Computed values

1. cubic Br₃CsPb (Pm-3m): DFT (PBE) hole eff. mass (directional harmonic avg.) 0.179 mₑ; vs expt.: Br3CsPb (Pnma): hole mass 0.26 m_e (angle-resolved photoelectron spectroscopy)
2. Al₂MnNi (P4/mmm), (1 1 0)-oriented surface, 7.8 Å film: DFT (PBE) calculated E_gap 0.00 eV
3. NiSi₂Ti (Pmn2₁), (1 0 0)-oriented surface, 7.6 Å film: DFT (PBE) average nearest-neighbor distance 2.403 Å, slab thickness d between the centres of the outermost atoms 5.987 Å, shortest nearest-neighbor distance 2.315 Å
4. As₃Ga₄N (Cm), Ge substitutional on As (Ge_{As}) (site 2 of 3), 8.33% Ge: rSCAN near-Fermi-level density of states (DOS, window half-width ≈ 0.4 eV) 0.124 states/eV per atom
5. B1 BrNa, Te substitutional on Br (Te_{Br}), 1 in 16: AM05 (remark: doubtful: it includes the strain energy of another functional's geometry) energy of substitution 3.43 eV
6. Cd₂Hg₃Se₂Te₃ (Cm), neutral Hg vacancy (V_{Hg}) (site 3 of 3), 30-atom cell, from the pure elements: SevenNet-l3i5 (machine-learned potential) defect formation energy 0.86 eV
7. SrHBr (P4/nmm), (100) surface, 6.3 Å film: DFT (PBEsol) specific surface energy 0.55 J m⁻²
8. O₄SiSn (P-42₁m): DFT (PBEsol) (remark: doubtful: it includes the strain energy of another functional's geometry) E_f -2.19 eV per atom
9. PbSnSe2 (P4/nmm), (100) surface, 8.7 Å film: r2SCAN meta-GGA ionization energy 4.61 eV
10. CaHf₂MgP₄ (P4/mmm), neutral Ca antisite on the Mg site (Ca_{Mg}), 64-atom cell: r²SCAN+D3(BJ) (remark: doubtful) near-Fermi-level density of states (DOS, window half-width ≈ 0.4 eV) 0.231 states/eV per atom
11. La4ScAlLu2O12 (Cm): SevenNet-l3i5+D3(BJ) (machine-learned potential) compression modulus 135 GPa
12. Ag₃La (Fm-3m): DFT (PBEsol) (remark: doubtful) near-Fermi-level density of states (DOS, window half-width ≈ 0.4 eV) 0.545 states/eV per atom
13. CSi₇ (Cm), (0 1 0)-oriented surface, 9.1 Å film: WC (remark: doubtful: it includes the strain energy of another functional's geometry) specific surface energy 1.27 J m⁻²
14. Ge₅Si₄Sn (I-4m2), Al substitutional on Si (Al_{Si}) (site 1 of 2), 12.5% Al: DFT (PBEsol) a-axis length 3.987 Å, c lattice constant 28.66 Å, ⟨d_NN⟩ (dopant site, 4-fold coordination) 2.458 Å, relative change in volume per atom 1.060 %
15. Ni2Al5 (I4/mmm), Zn substituting for Al (4-fold site), 10% Zn: DFT (PBEsol) near-Fermi-level density of states (DOS, window half-width ≈ 0.4 eV) 0.357 states/eV per atom
16. In4N3As (Cm): DFT (PBEsol) E_f 0.11 eV per atom